First-principles data

- rhombohedral InZn3YO6 in R3m: r2SCAN-L (remark: doubtful: it includes the strain energy of another functional's geometry) E_f -1.96 eV/atom
- rhombohedral AlRuBiLaO6 in R3, pressurized to 12 GPa: DFT-PBEsol magnetic moment 0.10 μB/atom
- tetragonal LiAg2AsSe4 in I-4: DFT-PBEsol volume 24.4 Å³/atom
- orthorhombic La2SeSF2 in Imm2: DFT (LDA) (remark: doubtful: it includes the strain energy of another functional's geometry) E_mix (ref. LaSF and LaSeF, both P-6m2) 6.787 meV per atom
- tetragonal ordered Sr0.25Ba0.75S in P4/mmm: mBEEF (remark: doubtful) electron effective mass m* 0.49 m_0
- cubic barium silicide in P4332, under biaxial strain of -1.2% in the (001) plane: SOGGA lowest zone-centre optic mode frequency (negative when imaginary) 56.84 cm^-1
- monoclinic ZnAg2SiSSe3 in Cm, under biaxial strain of -1.6% in the (100) plane: r2SCAN+D3(BJ) strain energy 3.285 meV per atom, average in-plane stress (tensile positive) -1.405 GPa
- cubic PbRhTiLi in F-43m: PET-OMat-S (machine-learned potential) volume 16.4 Å³/atom
- monoclinic ordered KSi0.5Ge0.5H3 in Pm: DFT-PBEsol electron effective mass m* 0.86 m_0
- rhombohedral Ga2CO in R-3m, lattice parameters set to Al2CO values: DFT (r2SCAN) avg. NN distance rNN 1.952 Å, mean radius of the first coordination shell around the gallium site 2.023 Å
- monoclinic ordered Ga0.25Sc0.25In0.5N in C2/m: DFT (r2SCAN) E_f -0.50 eV/atom
- B4AsP3 in Cm: PET-OMAD-S (machine-learned potential) B0 153 GPa
- hexagonal AlHf2TaB8 in P6/mmm: PET-OMAD-S (machine-learned potential) B0 228 GPa
- tetragonal MgCu2Sr2O2Se2 in I4/mmm: r2SCAN+rVV10 hole conductivity effective mass (directional harmonic mean) 0.645 m_0
- monoclinic GaAl2MoSc2 in C2/m, +1.8% [010]/[100] shear strain: DFT (r2SCAN) avg. NN distance rNN 2.787 Å, shortest Sc nearest-neighbour distance 3.058 Å, largest Sc–ligand distance in the first coordination shell 3.391 Å
- CaNiGa6 in P4/mmm, on the lattice of CaAuGa6: DFT-PBEsol ρ(300 K) 19.9 μΩ·cm
- trigonal Sn2AuCo in P-3m1: MACE-MPA-0 (machine-learned potential) elastic stiffness constant C44 40.16 GPa, Poisson's ratio (Hill) 0.324, polycrystalline longitudinal sound velocity 3.811 km s⁻¹, aggregate shear-wave velocity VS 1.944 km s⁻¹, θD from elastic constants 239.5 K
- trigonal As5P3 in P3m1: PET-MAD-S 1.6 (machine-learned potential) (remark: doubtful: it includes the strain energy of another functional's geometry) E_f 0.05 eV/atom
- tetragonal Ir5ZrP in P4/mmm: DFT-PBEsol B0 298 GPa
- tetragonal CuAgTa2 in P4mm: DFT (r2SCAN) product of resistivity and electron mean free path in the ab plane 6.873 10⁻¹⁶ Ω m², out-of-plane (c-axis) ρλ product 16.54 10⁻¹⁶ Ω m²
- tetragonal Ni2CaAs2 in I4/mmm: DFT-PBEsol density of states N(E) averaged over approximately EF ± 0.2 eV 0.498 states/eV per atom, intraband plasma frequency ωp (isotropic average) 4.769 eV, unscreened plasma energy in the basal plane 4.224 eV, Drude plasma energy ħω_p along the c axis 5.705 eV, direction-averaged ρλ 12.15 10⁻¹⁶ Ω m², product of resistivity and electron mean free path in the ab plane 14.66 10⁻¹⁶ Ω m²; vs lab value: plasma energy = 4.34 eV (single crystal, in the basal plane, 300 K, ab-plane reflectance)
- cubic Cu3Ti in Pm-3m: DFT-PBEsol magnetic moment 0.23 μB/atom
- tetragonal MgB2GeN4 in I-42m: PET-OMat-S (machine-learned potential) volume 8.7 Å³/atom
- tetragonal Cd2Au5Ag in I4/mmm: HISS volume 18.0 Å³/atom
- tetragonal Ga2CuAuTe4 in I-42m: hybrid DFT (HSE06) E_f -0.36 eV/atom
- 2H delafossite AlAuO2: HSE12s calculated E_gap 2.07 eV
- orthorhombic ordered In0.5Ga0.5P0.5Sb0.5 in Pmn21, lattice parameters set to InGaAsSb values: SCAN+rVV10 density of states N(E) averaged over approximately EF ± 0.2 eV 0.021 states/eV per atom
- tetragonal aluminium nitride in P42/mnm: DFT-PBEsol VRH shear modulus G 96.88 GPa, VRH Young's modulus 248.5 GPa, elastic stiffness constant C11 262.4 GPa, elastic stiffness constant C12 146.1 GPa, elastic stiffness constant C13 128.9 GPa; vs lab value: AlN (P63mc): shear modulus = 131 GPa, Young's modulus = 330 GPa (commercial ceramic)
- Sr2CuAgF8 in Fmmm: DFT (r2SCAN) E_f -2.92 eV/atom
- orthorhombic tantalum disilicide in Cmcm, lattice parameters set to HfSi2 values: hybrid DFT (HSE06) calculated E_gap 0.00 eV; vs lab value: unstrained TaSi2 (P6222): band gap = 0 eV (a metal, no gap)
- In3AlSbAs3 in R3m: DFT-PBEsol volume 28.4 Å³/atom
- In2Al3As5 in I-4m2, at 3 GPa: r2SCAN+SOC volume 24.0 Å³/atom